MACE-MPA-0 (machine-learned potential) gives In<sub>4</sub>PSb<sub>3</sub> (Amm2) a compression modulus of 44 GPa.

rigid-ion Morse (force field) gives CoMg<sub>4</sub>O<sub>5</sub> (Immm) a compression modulus of 167 GPa.

PET-OMat-S (machine-learned potential) gives BrCl<sub>3</sub>H<sub>4</sub>Sr<sub>4</sub> (I4mm) a compression modulus of 36 GPa.

GGA-PBEsol predicts that L12 Pd3Au (Pm-3m) has a compression modulus of 198 GPa.

PET-OMAD-S (machine-learned potential) gives Al<sub>2</sub>AsP (Pmn2<sub>1</sub>) a compression modulus of 75 GPa.

GGA-PBEsol predicts that zirconium germanate (Cmmm) has a compression modulus of 218 GPa. Measurements on ZrGeO4 (I41/a) find a bulk modulus of 238 GPa (high-pressure angle-dispersive powder X-ray diffraction).

SevenNet-0 (machine-learned potential) predicts that Al<sub>5</sub>Ga<sub>3</sub>P<sub>7</sub>Sb (Cm) has a compression modulus of 76 GPa.

GGA-PBEsol predicts that ordered CdS₀.₂₅Se₀.₂₅Te₀.₅ (#160) has a compression modulus of 47 GPa.

MACE-MPA-0 (machine-learned potential) gives Au<sub>3</sub>MoPt<sub>3</sub>W (I4mm) a compression modulus of 196 GPa.

GGA-PBEsol gives B<sub>4</sub>HfSc (Immm) a compression modulus of 235 GPa.

PET-OMAD-S (machine-learned potential) gives Hf<sub>3</sub>N<sub>4</sub>Nb (C2/m) a compression modulus of 259 GPa.

PET-OMAD-S (machine-learned potential) gives Cu<sub>2</sub>RhZr<sub>3</sub> (Cmmm) a compression modulus of 129 GPa.

DFT-LDA predicts that InN<sub>2</sub>Sc (C2/m) has a compression modulus of 209 GPa.

MACE-MPA-0+D3(BJ) (machine-learned potential) gives Bi2Sb2S3TeSe2 (Pm) a compression modulus of 37 GPa.

r2SCAN meta-GGA gives yttrium niobate (P2<sub>1</sub>) a compression modulus of 142 GPa.

MACE-MPA-0+D3(BJ) (machine-learned potential) gives GeN<sub>2</sub>OPb (Cm) a compression modulus of 43 GPa.

PET-MAD-S 1.6 (machine-learned potential) predicts that MoSi4C5 (R3m) has a compression modulus of 207 GPa.

PET-OMat-S (machine-learned potential) predicts that AlCo<sub>2</sub>Cu<sub>2</sub> (Imm2) has a compression modulus of 154 GPa.

GGA-PBE gives Mg<sub>2</sub>O<sub>8</sub>Zr<sub>3</sub> (P6<sub>3</sub>mc) a compression modulus of 120 GPa.

SevenNet-0 (machine-learned potential) predicts that InScAlGaO6 (R3) has a compression modulus of 184 GPa.

PET-OMAD-S (machine-learned potential) predicts that Ag<sub>2</sub>HgSiTe<sub>4</sub> (I-42m) has a compression modulus of 45 GPa.

MACE-MPA-0 (machine-learned potential) predicts that Ru<sub>5</sub>Ta<sub>2</sub>Ti<sub>3</sub> (P2/m) has a compression modulus of 226 GPa.

GFN1-xTB (tight binding) gives InGa4As5 (I-4) a compression modulus of 60 GPa.

MACE-MPA-0 (machine-learned potential) predicts that In<sub>2</sub>N<sub>5</sub>Sc<sub>2</sub>Y (Imm2) has a compression modulus of 162 GPa.

PET-MAD-S 1.6 (machine-learned potential) gives In5PAs4 (I-4m2) a compression modulus of 57 GPa.

MACE-MPA-0 (machine-learned potential) predicts that AsGa<sub>2</sub>In<sub>4</sub>P<sub>5</sub> (Cm) has a compression modulus of 69 GPa.

GGA-PBE gives Cd3 S1 Se1 Te1 (Cm, no. 8) a compression modulus of 44 GPa.

PBE+D3(BJ) predicts that MoS<sub>4</sub>Zr (P-6m2) has a compression modulus of 52 GPa.

PET-OMat-S (machine-learned potential) predicts that In4P2AsSb (Cm) has a compression modulus of 47 GPa.

PET-OMat-S+D3(BJ) (machine-learned potential) predicts that GaInSSe (R3m) has a compression modulus of 27 GPa.

SevenNet-l3i5 (machine-learned potential) predicts that scandium aluminate (R32) has a compression modulus of 196 GPa. Measurements on ScAlO3 (orthorhombic perovskite, Pnma) find a bulk modulus of 232 GPa (298 K).

GGA-PBE gives fcc copper a compression modulus of 140 GPa. Measurements on Cu (Fm-3m) find a bulk modulus of 140 GPa (fcc).